Q: What does LDA give for the (010) surface of Zr3InN (Cmcm, #63)?
A: The E_surf is 1.89 J m-2.

Task: estimate the a hydrogen-like model (on r2SCAN+rVV10's band mass) result for the point defect Cl(Se) in Sb2Se2S (R-3m, #166) (remark: a hydrogen-like estimate).
Answer: donor ionisation energy (E_C − E_D) 0.00 eV and deepest defect transition level, from the nearer of the VBM and CBM 0.00 eV

Q: What does r2SCAN+rVV10 give for HgCd2Te2Se (Cm, #8)?
A: The compression modulus is 46 GPa.

Task: estimate the r2SCAN, at 300 K with vibrations result for epsilon-Cu3Sn (Pmmn, #59).
Answer: r2SCAN volume at 300 K including vibrational effects 14.29 Å3/atom
Experiment gives Cu3Sn (Pmmn) a volume of 14.05 Å³/atom (diffraction).

Q: What does r2SCAN+D4 give for Hg(NO3)I (Pnma)?
A: The average volume per atom is 20.5 Å3/atom.

Task: estimate the r2SCAN result for the (100) surface of ZrCu4Ag (F-43m, #216).
Answer: E_surf 1.76 J m-2

Task: estimate the r2SCAN result for ordered TiGe1.5Si0.5 (Pmma, #51).
Answer: compression modulus 122 GPa

Task: estimate the r2SCAN result for PrAuAl2 (R-3m, #166) (remark: 4f moments left out).
Answer: magnetic moment per atom 0.00 μ_B/atom

Q: What does r2SCAN give for HfTi2O6 (C2/m)?
A: The ε_elec from r2SCAN is 5.36.

Q: What does r2SCAN give for the (100) surface of Hf3Zr2Al2Si2 (P2_1/c, #14)?
A: The E_surf is 1.88 J m-2.

Task: estimate the r2SCAN+rVV10 result for ordered Hg0.25Cd0.75S (P-43m, #215).
Answer: modulus of elasticity in shear 15 GPa and elastic modulus 42 GPa

Task: estimate the r2SCAN result for CdHf6N4 (Cmcm, #63).
Answer: magnetic moment per atom 0.00 μ_B/atom

Q: What does HSE06 give for CuGaOSe (P2_1/c, #14)?
A: The calculated band gap E_g is 1.32 eV.

Q: What does the study of adsorption in the RPA (on RPBE's orbitals and structures) give for the (10-12) surface of RhB (P63/mmc)?
A: The RPA site-preference energy of CO (top minus best other site) is -0.35 eV.

Task: estimate the r2SCAN+rVV10 result for ErCu4Ag (F-43m, #216).
Answer: modulus of elasticity in shear 49 GPa and elastic modulus 130 GPa

Task: estimate the r2SCAN result for the (20-21) surface of BaIr3Ga2 (P6/mmm, #191).
Answer: electron work function 3.62 eV

Task: estimate the TDDFT on the F centre (PBE0, in an embedded cluster) result for Ca3MgO4 (Pm-3m, #221).
Answer: mean F-center absorption energy (TDDFT) 3.89 eV, photon energy hν of the lowest F-centre band component (TDDFT) 3.89 eV and energy splitting ΔE of the F center's optical absorption band in TDDFT 0.00 eV

Q: What does r2SCAN give for TiAuGa2 (P4/mmm, #123) (species: O2)?
A: The −ΔE_rxn for O2 uptake is 9.23 eV per molecule and the relative mass taken up as O2 in the first step is 3.3 %.

Q: What does r2SCAN give for the (20-21) surface of ZrOsSi (P-62m, #189)?
A: The E_surf is 2.32 J m-2.

Task: estimate the r2SCAN+rVV10 result for Cs3AgTe2 (R-3c).
Answer: magnetic moment per atom 0.00 μ_B/atom

Q: What does HSEsol give for BiO2 (C2/c, #15)?
A: The calculated band gap E_g is 2.57 eV.
Experiment gives BiO2 (C2/c) an optical gap of 2.0 eV (monoclinic, powder, UV-Vis diffuse reflectance).

Q: What does r2SCAN+rVV10 give for rucklidgeite (PbBi2Te4) (without spin polarization)?
A: The modulus of elasticity in shear is 21.5 GPa and the elastic modulus is 53.1 GPa.

Task: estimate the r2SCAN result for In2GeS (I-42d, #122).
Answer: E_f -0.35 eV per atom

Q: What does r2SCAN give for the (010) surface of In3SbTe3 (Cm, #8) (remark: on (010), next to In and Te)?
A: The r2SCAN H2(g) dissociative chemisorption barrier is 0.805 eV, the adsorption energy ΔE_ads of H2 dissociated into neighboring fragments, calculated with r2SCAN is 0.74 eV and the E_TS(H2 dissociation, r²SCAN) is 0.81 eV.